{"formula": "Ge5Si", "sg": "P-3m1", "case": "under biaxial strain of -3% in the (0001) plane", "xc": "Tersoff (force field)", "remark": "without LO-TO splitting", "maximum zone-center phonon frequency (no LO-TO splitting) [cm-1]": 455}
{"formula": "ε-FeSi-type NiSi", "xc": "DFT-PBE", "remark": "without LO-TO splitting", "maximum zone-center phonon frequency (no LO-TO splitting) [cm-1]": 367, "lab value": "NiSi (Pnma): highest zone-centre phonon 398 cm⁻¹ (film, Raman scattering at room temperature)"}
{"formula": "antifluorite Rb2S", "sg": "Fm-3m", "xc": "DFT-PBE", "remark": "without LO-TO splitting", "maximum zone-center phonon frequency (no LO-TO splitting) [cm-1]": 135}
{"formula": "ScAlO3", "sg": "Cm", "xc": "SevenNet-l3i5 (machine-learned potential)", "remark": "without LO-TO splitting", "maximum zone-center phonon frequency (no LO-TO splitting) [cm-1]": 774}
{"formula": "β-NiAl", "case": "+1.5% biaxial strain in (001), no Poisson relaxation", "xc": "MACE-MPA-0 (machine-learned potential)", "remark": "without LO-TO splitting", "maximum zone-center phonon frequency (no LO-TO splitting) [cm-1]": 255}
{"formula": "alpha-Ti", "case": "under biaxial strain of -2.4% in the (0001) plane", "xc": "DFT-r2SCAN", "remark": "without LO-TO splitting", "maximum zone-center phonon frequency (no LO-TO splitting) [cm-1]": 192}
{"formula": "HfO2", "sg": "P42/nmc", "case": "-1% uniaxial strain along [001]", "xc": "DFT-PBE", "remark": "without LO-TO splitting", "maximum zone-center phonon frequency (no LO-TO splitting) [cm-1]": 657, "lab value": "unstrained HfO2 (P21/c): highest zone-centre phonon 773 cm⁻¹ (Raman scattering)"}
{"formula": "Ca3ZnO4", "sg": "P4/mmm", "case": "same cell size and shape as Ca3CdO4", "xc": "SevenNet-l3i5 (machine-learned potential)", "remark": "without LO-TO splitting", "maximum zone-center phonon frequency (no LO-TO splitting) [cm-1]": 528}
{"formula": "La2Au4AgGa", "sg": "R-3m", "xc": "MACE-MPA-0 (machine-learned potential)", "remark": "without LO-TO splitting", "maximum zone-center phonon frequency (no LO-TO splitting) [cm-1]": 111}
{"formula": "3R-MoSSe", "sg": "R3m", "xc": "PBE+D3(BJ)", "remark": "without LO-TO splitting", "maximum zone-center phonon frequency (no LO-TO splitting) [cm-1]": 434, "lab value": "MoSSe (P3m1): highest zone-centre phonon 442 cm⁻¹ (film, 1 layer, 10 K, Raman)"}
{"formula": "Ag2CuIn", "sg": "P3m1", "xc": "MACE-MPA-0 (machine-learned potential)", "remark": "without LO-TO splitting", "maximum zone-center phonon frequency (no LO-TO splitting) [cm-1]": 182}
{"formula": "Pb5Sn2S5Se2", "sg": "R3m", "xc": "PET-OMAD-S (machine-learned potential)", "remark": "without LO-TO splitting", "maximum zone-center phonon frequency (no LO-TO splitting) [cm-1]": 218}
{"formula": "B2 CoGa", "sg": "Pm-3m", "xc": "DFT-PBEsol", "remark": "without LO-TO splitting", "maximum zone-center phonon frequency (no LO-TO splitting) [cm-1]": 244}
{"formula": "Zn2TeSe", "sg": "P-4m2", "case": "under biaxial strain of +0.5% in the (100) plane", "xc": "DFT-PBE", "remark": "without LO-TO splitting", "maximum zone-center phonon frequency (no LO-TO splitting) [cm-1]": 180}
{"formula": "Ca3CS", "sg": "Pm-3m", "xc": "DFT (LDA)", "remark": "without LO-TO splitting", "maximum zone-center phonon frequency (no LO-TO splitting) [cm-1]": 415}
{"formula": "Pb2ZrTiO6", "sg": "Amm2", "xc": "MACE-MPA-0 (machine-learned potential)", "remark": "without LO-TO splitting", "maximum zone-center phonon frequency (no LO-TO splitting) [cm-1]": 786}
{"formula": "brookite (TiO2)", "case": "under biaxial strain of -1.5% in the (100) plane", "xc": "rigid-ion Morse (force field)", "remark": "without LO-TO splitting", "maximum zone-center phonon frequency (no LO-TO splitting) [cm-1]": 893, "lab value": "unstrained TiO2 (rutile, P42/mnm): highest zone-centre phonon 826 cm⁻¹ (single crystal, B2g mode)"}
{"formula": "B2NP", "sg": "P-6m2", "xc": "GFN1-xTB (tight binding)", "remark": "doubtful: it relaxed to a cell whose proportions differ from the given one's by over 8%; without LO-TO splitting", "maximum zone-center phonon frequency (no LO-TO splitting) [cm-1]": 1352}
{"formula": "4H-SiC", "case": "uniaxially strained by -1% along [11-20]", "xc": "MACE-MPA-0 (machine-learned potential)", "remark": "without LO-TO splitting", "maximum zone-center phonon frequency (no LO-TO splitting) [cm-1]": 880, "lab value": "unstrained SiC (3C (zinc blende), F-43m): highest zone-centre phonon 797.5 cm⁻¹ (292 K, FTIR reflectance)"}
{"formula": "ZnZrO2Se", "sg": "P4/mmm", "xc": "MACE-MPA-0 (machine-learned potential)", "remark": "without LO-TO splitting", "maximum zone-center phonon frequency (no LO-TO splitting) [cm-1]": 550}
{"formula": "SnGe5N8", "sg": "R-3m", "xc": "PET-OMat-S+D3(BJ) (machine-learned potential)", "remark": "without LO-TO splitting", "maximum zone-center phonon frequency (no LO-TO splitting) [cm-1]": 790}
{"formula": "Pb7C3Ge4", "sg": "R3m", "xc": "PET-MAD-S 1.6 (machine-learned potential)", "remark": "without LO-TO splitting", "maximum zone-center phonon frequency (no LO-TO splitting) [cm-1]": 468}
{"formula": "NiCuAl2", "sg": "P4/mmm", "case": "+3.6% biaxial strain in the (001) plane", "xc": "DFT-PBE", "remark": "without LO-TO splitting", "maximum zone-center phonon frequency (no LO-TO splitting) [cm-1]": 373}
{"formula": "moncheite (PtTe2)", "case": "under biaxial strain of -1% in the (10-10) plane", "xc": "PBE+D3(BJ)", "remark": "without LO-TO splitting", "maximum zone-center phonon frequency (no LO-TO splitting) [cm-1]": 173}
{"formula": "K2AgNiF6", "sg": "Fm-3m", "xc": "SevenNet-0 (machine-learned potential)", "remark": "without LO-TO splitting", "maximum zone-center phonon frequency (no LO-TO splitting) [cm-1]": 387}
{"formula": "1T-TaS2", "sg": "P-3m1", "xc": "r2SCAN+rVV10", "remark": "without LO-TO splitting", "maximum zone-center phonon frequency (no LO-TO splitting) [cm-1]": 379, "lab value": "TaS2 (2H, P63/mmc): highest zone-centre phonon 400 cm⁻¹ (Raman spectroscopy)"}
{"formula": "InGa2AlAs4", "sg": "P-4m2", "xc": "DFT-r2SCAN", "remark": "without LO-TO splitting", "maximum zone-center phonon frequency (no LO-TO splitting) [cm-1]": 373}
{"formula": "InAl5P6", "sg": "P3m1", "xc": "PET-OMAD-S+D3(BJ) (machine-learned potential)", "remark": "without LO-TO splitting", "maximum zone-center phonon frequency (no LO-TO splitting) [cm-1]": 478}
{"formula": "GaAlP2", "sg": "P3m1", "xc": "DFT (LDA)", "remark": "without LO-TO splitting", "maximum zone-center phonon frequency (no LO-TO splitting) [cm-1]": 454}
{"formula": "TaScS2", "sg": "P-6m2", "xc": "PET-OMAD-S (machine-learned potential)", "remark": "without LO-TO splitting", "maximum zone-center phonon frequency (no LO-TO splitting) [cm-1]": 409}
{"formula": "Cs4CrPtF12", "sg": "R-3m", "xc": "PET-OMat-S (machine-learned potential)", "remark": "without LO-TO splitting", "maximum zone-center phonon frequency (no LO-TO splitting) [cm-1]": 602}
{"formula": "TiNiAl2", "sg": "P3m1", "xc": "SevenNet-l3i5 (machine-learned potential)", "remark": "without LO-TO splitting", "maximum zone-center phonon frequency (no LO-TO splitting) [cm-1]": 368}